DFT results

At the r2SCAN meta-GGA level, Ba$_{2}$CaBi$_{2}$CuF$_{14}$ (C2/c) shows a mean atomic volume of 15.7 Å3/atom. According to r2SCAN meta-GGA, YPt$_{5}$Si (P4/mmm) has a mean atomic volume of 16.5 Å3/atom. At the r2SCAN meta-GGA level, Nb$_{5}$Ge$_{2}$As (I4/mcm) shows a mean atomic volume of 16.7 Å3/atom. According to r2SCAN meta-GGA, Pr$_{5}$NiPb$_{3}$ (P6$_{3}$/mcm) has a mean atomic volume of 30.7 Å3/atom. According to r2SCAN+rVV10, KGa$_{3}$Br$_{8}$ (C2/m) has a mean atomic volume of 34.2 Å3/atom. According to r2SCAN meta-GGA, TaFe$_{3}$Ni$_{12}$ (P4/mmm) has a mean atomic volume of 11.2 Å3/atom. According to r2SCAN+rVV10, LaHgTc$_{2}$O$_{8}$ (P-3m1) has a mean atomic volume of 21.0 Å3/atom. At the r2SCAN+rVV10 level, La4GeSb2 (I-42d) shows a mean atomic volume of 31.4 Å3/atom. Experimentally, Tc2O7 (Pbca) has a volume of 15.97 Å³/atom (diffraction). According to r2SCAN+rVV10, Tc$_{2}$O$_{7}$ (Pbca) has a mean atomic volume of 14.5 Å3/atom. At the r2SCAN meta-GGA level, LaNiZn$_{2}$ (Cmcm) shows a mean atomic volume of 18.4 Å3/atom. According to r2SCAN+rVV10, Sr$_{9}$Sb$_{3}$N$_{2}$ (P-3m1) has a mean atomic volume of 30.3 Å3/atom. At the r2SCAN meta-GGA level, La$_{2}$HfO$_{5}$ (Cmcm) shows a mean atomic volume of 17.6 Å3/atom. Experiment gives C14S4F8 (P21/c) a volume of 14.04 Å³/atom (293 K, diffraction). At the r2SCAN+rVV10 level, C$_{14}$S$_{4}$F$_{8}$ (P2$_{1}$/c) shows a mean atomic volume of 13.3 Å3/atom. At the r2SCAN meta-GGA level, Mg8RhPd2 (Immm) shows a mean atomic volume of 18.2 Å3/atom. According to r2SCAN meta-GGA, CuScSe$_{2}$ (P3m1) has a mean atomic volume of 20.9 Å3/atom. At the r2SCAN meta-GGA level, Ca8Rh3Ag2 (Cmmm) shows a mean atomic volume of 27.2 Å3/atom.